Calculated properties

When rhombohedral KClF6 (R-3) (uniaxially strained by +2.25% along [11-20], zero transverse strain) is calculated with HISS, the calculated minimum direct band gap is 4.898 eV.
When BN (hexagonal (h-BN), P63/mmc) is measured, the smallest direct gap is 6.45 eV (film, doped, 300 K, photocurrent excitation spectroscopy). When rhombohedral BN (uniaxially strained by +3% along [11-20]) is calculated with HSE06, the calculated minimum direct band gap is 5.991 eV.